First-principles data

VSn3S8 (P2/m) (+1.5% uniaxial strain along [100]) was studied in DFT-LDA, where its magnetization M equals 0.06 μB per atom.
RbCrV2O7 (P2/c) was studied in PBE+U, where its magnetization M equals 0.27 μB per atom.
Within PBE+U, Ca2LaVO6 (P2_1/c) is found to have a magnetization M of 0.00 μB per atom.
Within rSCAN, MoReS4 (P-6m2) (at 2 GPa) is found to have a magnetization M of 0.14 μB per atom.
Within DFT (PBEsol), FeCoNi2 (Pmm2) (+2.4% biaxial strain in the (010) plane) is found to have a magnetization M of 1.40 μB per atom.
L10 NiFe (P4/mmm) (-0.5% uniaxial strain along [100]) was studied in DFT-LDA, where its magnetization M equals 1.62 μB per atom. Experiment gives unstrained Fe0.5Ni0.5 (alloy, Fm-3m) a saturation moment per atom of 1.69 μB (experimental value quoted from Swartzendruber et al.).
K2RuCl3Br3 (R3m) (+3% biaxial strain in the (0001) plane) was studied in DFT (PBE), where its magnetization M equals 0.22 μB per atom.
Within DFT (r2SCAN), BaVS3 (P63/mmc) (on the lattice of BaZrS3) is found to have a magnetization M of 0.20 μB per atom.
Within DFT (r2SCAN), MnPtPdNi (Pmmm) is found to have a magnetization M of 1.35 μB per atom.
Within PBE+D3(BJ), V3WS8 (Imm2) is found to have a magnetization M of 0.14 μB per atom.
Within WC, Zr2VN3 (P-3m1) (on the lattice of Zr2NbN3) is found to have a magnetization M of 0.16 μB per atom.
NiWO4 (P2/c) (+3% uniaxial strain along [100]) was studied in DFT (PBEsol) (remark: not the ground state), where its magnetization M equals 0.33 μB per atom.